Formula	Symmetry	Case	Method	Remark	Result	measured
SrPd2Al	Pmmn	-	PBEsol	without LO-TO splitting	highest Γ-point phonon frequency 328 cm⁻¹	-
TiZrCrMo3	R3m	-	HSE06	-	volume 16.5 A^3/atom	-
Hf2SSe3	P-1	on the lattice of Ti2SSe3	r2SCAN+rVV10	-	density of electronic states g(E) within roughly 0.4 eV on either side of the Fermi level 0.104 states/eV per atom	-
GaBP2	P3m1	+1.5% biaxial strain in the (0001) plane	revTPSS	-	volume 16.1 A^3/atom	-
AgPN2	I-42d	-	LDA	-	hole conductivity effective mass (directional harmonic mean) 1.295 m_0; shear modulus (VRH average) 86.97 GPa; Young's modulus (Voigt–Reuss–Hill average) 230.1 GPa; single-crystal elastic constant C11 317.7 GPa; single-crystal elastic constant C12 149.9 GPa	-
Mg2CdZnO4	Pmmm	-	r2SCAN	-	volume 10.5 A^3/atom	-
Ta2NbWAg2	Cmmm	-	HSE06	-	volume 17.6 A^3/atom	-
KBrCl2	P63/mmc	-	TASK	-	theoretical direct gap Eg,dir 3.150 eV	-
FeCu4S4	I-42m	-	HSE06	-	formation enthalpy -0.38 eV per atom	-
SnSi7	P-4m2	+1.2% biaxial strain in the (001) plane	r2SCAN	-	lowest zone-center optical phonon frequency (negative if imaginary) 84.79 cm⁻¹; mean phonon thermal conductivity κph at a temperature of 300 K 48.05 W/(m·K); κph(300 K) perpendicular to the c axis 58.28 W/(m·K); lattice thermal conductivity κL along c at 300 K 27.58 W/(m·K); mean phonon thermal conductivity κph at 300 K, excluding phonon-isotope scattering 52.41 W/(m·K)	-
Ca2SSe	R-3m	+1.5% uniaxial strain along [0001]	PBEsol	-	strain energy Es 1.279 meV atom⁻¹; σ_uniaxial (tensile > 0) 1.180 GPa	-
CrGeF6	P-1	on the lattice of CuGeF6	PBEsol	-	avg. NN distance rNN 1.833 Å; average distance from the Cr site to its 4 nearest neighbors 1.970 Å	-
Sc7InN8	I4/mmm	-	HSE06	-	a-axis length 4.508 Å; unit cell dimension c 18.05 Å; D_calc 4.903 g/cm3; avg. NN distance rNN 2.228 Å	-
pyrophanite (MnTiO3)	R-3	-	SCAN	doubtful: it includes the strain energy of another functional's geometry	formation enthalpy -2.88 eV per atom	formation enthalpy = -1358.6 kJ/mol (pyrophanite, 298.15 K)
InAl3P2Sb2	Cm	-1% biaxial strain in the (001) plane	r2SCAN+SOC	-	volume 25.5 A^3/atom	-
In3Ga2As2Bi3	R3m	-	PBEsol	-	single-crystal elastic constant C44 17.38 GPa; Poisson's ratio (Voigt–Reuss–Hill average) 0.318; longitudinal wave speed cL in a polycrystal 3.220 km/s; polycrystalline shear wave velocity 1.665 km/s; elastic Debye temperature θD 175.8 K	-
NiAu3	P63/mmc	-	WC	-	formation enthalpy 0.10 eV per atom	-
TiTa2Pt	Ama2	-	r2SCAN	-	theoretical E_gap 0.00 eV	-
ZrSnSe3Te	P3m1	-	LDA	-	density of electronic states g(E) within roughly 0.2 eV on either side of the Fermi level 0.231 states/eV per atom	-
CaCd2ZnS4	R3m	on the lattice of CaCd2ZnSe4	HISS	-	theoretical E_gap 2.62 eV	-
CoSn2	Fm-3m	-0.5% biaxial strain in the (001) plane	PBEsol	-	volume 19.0 A^3/atom	unstrained CoSn2 (I4/mcm): volume = 18.42 Å³/atom (diffraction)
Zn4SSe3	P-43m	at 4 GPa	r2SCAN	-	mean phonon thermal conductivity κph at a temperature of 300 K 16.97 W/(m·K); mean phonon thermal conductivity κph at 300 K, excluding phonon-isotope scattering 17.82 W/(m·K)	-
CsLiCuAgBr4	C2	-	HSE06	-	D_calc 3.805 g/cm3; avg. NN distance rNN 2.573 Å; a-axis length 10.80 Å; unit-cell edge length b 9.315 Å; unit cell dimension c 6.935 Å; cell angle beta (conventional cell) 127.9 °	-
In2Al3As5	R3m	-	PBEsol	-	formation enthalpy -0.32 eV per atom	-
Nb3AlC2	P63/mmc	-	r2SCAN+SOC	-	volume 13.4 A^3/atom	-
Mg4TeS3	Cm	-	HSE06	-	volume 25.1 A^3/atom	-
ScInWO6	P-31c	-	HSE06	without LO-TO splitting	highest Γ-point phonon frequency 834 cm⁻¹	-
TiVCo2Bi2	P-4m2	on the lattice of TiVCo2Sb2	PBEsol+DMFT	-	max. long-lived d moment (PM state) 1.201 Bohr magnetons; max. instantaneous d moment 2.202 Bohr magnetons; quasiparticle mass enhancement 1.877	-
Ru3TiAl2	P-3m1	-	r2SCAN	-	volume 13.7 A^3/atom	-
RbBiSeTe	R3m	-	PBEsol	doubtful	hole conductivity effective mass (directional harmonic mean) 1.096 m_0	-
Mg4CdO5	C2/m	-	PBEsol	without LO-TO splitting	highest Γ-point phonon frequency 577 cm⁻¹	-
Si3GeN4O2	P1	-	r2SCAN+D3(BJ)-ATM	-	ω_max(Γ) of the simulation cell 1014 cm⁻¹; enthalpy of mixing ΔH_mix from the Cc end members Ge2N2O and Si2N2O 5.531 meV atom⁻¹	-